Computed values

Crystal & Symmetry & Case & Theory & Remark & Average volume per atom [A^3/atom] & expt. \\
\hline
SrTiGeO5 & P21/c & -2.4% (001) biaxial strain & rigid-ion Morse (force field) & doubtful & 13 & unstrained SrTiGeO5 (P21/c): volume 12.75 Å³/atom (diffraction) \\
Mo2Co & Fm-3m & 6 GPa & DFT-PBEsol & - & 15 & - \\
ordered NiAs0.5Sb0.5 & P-6m2 & 4 GPa & optB88-vdW & - & 16 & - \\
LiCaSn2 & F-43m & - & PET-MAD-S 1.6 (machine-learned potential) & - & 26 & - \\
cubic TiS2 & - & -0.75% (001) biaxial strain & DFT-PBEsol & - & 18 & unstrained TiS2 (C2/m): volume 39.12 Å³/atom (diffraction) \\
PdNiSi2 & P21 & -1% (010) biaxial strain & PET-OMAD-S (machine-learned potential) & - & 13 & - \\
Nb2Se3 & P21/m & -1% (001) biaxial strain & SevenNet-0 (machine-learned potential) & - & 21 & unstrained Nb2Se3 (P21/m): volume 20.02 Å³/atom (diffraction) \\
TlScSe2 & R-3m & - & DFT-r2SCAN & - & 26 & - \\
Li2O & Fm-3m & 12 GPa & rigid-ion Morse (force field) & - & 8 & Li2O (Fm-3m) at ambient pressure: volume 8.23 Å³/atom (diffraction) \\
InGa2AsSb2 & P3m1 & - & DFT (LDA) & - & 28 & - \\
Zr2TaC & P63/mmc & - & PET-OMat-S (machine-learned potential) & - & 17 & - \\
rhombohedral YOF & - & -1.2% (0001) biaxial strain & DFT-PBEsol & - & 13 & unstrained YOF (R-3m): volume 13.10 Å³/atom (diffraction) \\
CdHgSTe & P4/mmm & at 4.5 GPa & DFT-PBEsol & - & 23 & - \\
CdSnO3 & C2/m & -2.4% (001) biaxial strain & MACE-MPA-0 (machine-learned potential) & - & 14 & - \\
In2Al3P2As3 & R3m & - & GFN1-xTB (tight binding) & - & 23 & - \\
NiAg2Cu4 & I4mm & -3% (001) biaxial strain & DFT-PBEsol & - & 13 & - \\
wurtzite InN & - & - & PBE+D3(BJ) & - & 16 & volume 15.39 Å³/atom (diffraction) \\
HfZr4N5 & I4/m & -0.5% uniaxial strain along [001] & PET-MAD-S 1.6 (machine-learned potential) & - & 12 & - \\
wurtzite GeC & P63mc & - & WC & - & 12 & - \\
Ta4N5 & I4/m & +1% (110) biaxial strain & SevenNet-l3i5 (machine-learned potential) & - & 11 & - \\
ScAlO3 & R3c & - & MACE-MPA-0 (machine-learned potential) & - & 10 & ScAlO3 (Pnma): volume 9.30 Å³/atom (293 K, diffraction) \\
B2 ScAl & Pm-3m & - & DFT (LDA) & - & 18 & - \\
HfTi5Si6 & Pmmm & 20 GPa & PET-MAD-S 1.6 (machine-learned potential) & - & 13 & - \\
Fe3PtNi8 & Pmmm & -1.5% (001) biaxial strain & DFT-PBEsol & - & 11 & - \\
skutterudite CoP3 & - & - & DFT-PBE & - & 14 & volume 14.33 Å³/atom (diffraction) \\
InGa5Al2N8 & I-4m2 & - & MACE-MPA-0+D3(BJ) (machine-learned potential) & - & 12 & - \\
HfMg & Cmcm & - & PET-OMAD-S (machine-learned potential) & - & 21 & - \\
ordered WS1.5Se0.5 & P3m1 & - & GFN1-xTB (tight binding) & - & 17 & - \\
Mo3WS8 & Imm2 & - & DFT (LDA) & - & 17 & - \\
AlIn3SbP3 & R3m & - & MACE-MPA-0 (machine-learned potential) & - & 27 & - \\
TmMnCu5 & Pnma & - & DFT-PBE & - & 15 & - \\
PbGeSi14 & P-42m & under uniaxial strain of +0.8% in the [001] direction & DFT-PBE & - & 22 & - \\